CaMnO3 in Pm-3m by HSE12s (remark: not the ground state) -> computed band gap 0.98 eV; vs experimental value: CaMnO3 (Pnma): optical gap 1.55 eV (at room temperature, from the onset of optical conductivity)
monoclinic Ti₃NbFe in C2/m, at a pressure of 2 GPa by MACE-MPA-0 (machine-learned potential) -> volume 15.4 Å³/atom